compound	symmetry	system	functional	result	expt.
AlB2-type BaGa2	P6/mmm	(10-12) slab	r2SCAN+rVV10	work function Φ 2.53 eV	-
BaAu	Pnma	(102) surface	DFT (r2SCAN)	specific surface energy 0.46 J/m²	-
B2CLu	Pbam	-	DFT (r2SCAN)	bulk modulus 195 GPa	-
In2Y3Zn	P-3m1	(01-13) slab	DFT (r2SCAN)	specific surface energy 1.07 J/m²	-
LiP3Si3	Pmc2_1	-	DFT (r2SCAN)	bulk modulus 35 GPa	-
Al10MgO16	R3m	-	r2SCAN+rVV10	crystal density 3.66 g/cm³; energy relative to competing phases 36 meV atom⁻¹; atomisation energy per atom 6.46 eV per atom	-
S5Sn4	I4/m	-	hybrid DFT (HSE06)	calculated E_g 0.00 eV	-
ordered Mg0.5Cd0.5Fe2O4	R3m	-	r2SCAN+U	bulk modulus 172 GPa	-
La2GdO3	Immm	(010) surface	DFT (r2SCAN)	specific surface energy 1.17 J/m²	-
HfTa3C4	Pm-3m	-	DFT (r2SCAN)	bulk modulus 316 GPa	-
Ba2O8Si2V	P4bm	-	r2SCAN+U	calculated E_g 2.42 eV	-
HfO4V	C2/m	-	r2SCAN+U	mean atomic volume 13.0 A^3/atom	-
HfN4Y3	C2/m	(31-1) slab	DFT (r2SCAN)	work function Φ 1.72 eV	-
GaGe2Na5	Ibam	-	DFT (r2SCAN)	mean atomic volume 22.0 A^3/atom	-
wolframite-type magnesium tungsten oxide	-	-	r2SCAN+U	shear modulus 70 GPa; Young modulus 182 GPa	-
hexagonal diiron phosphide	-	-	DFT (r2SCAN)	maximum local moment m_max 2.46 Bohr magnetons; saturation magnetic polarisation J_s 1.11 T; absolute spin polarisation at the Fermi level 62 %; energy advantage of parallel spin alignment over the best alternative arrangement 35 meV per magnetic atom	ordered moment 1.7 μB (single crystal, for Fe, 77 K, polarized neutron diffraction at liquid-nitrogen temperature), saturation moment per atom 0.9567 μB (hexagonal Fe2P type, magnetisation)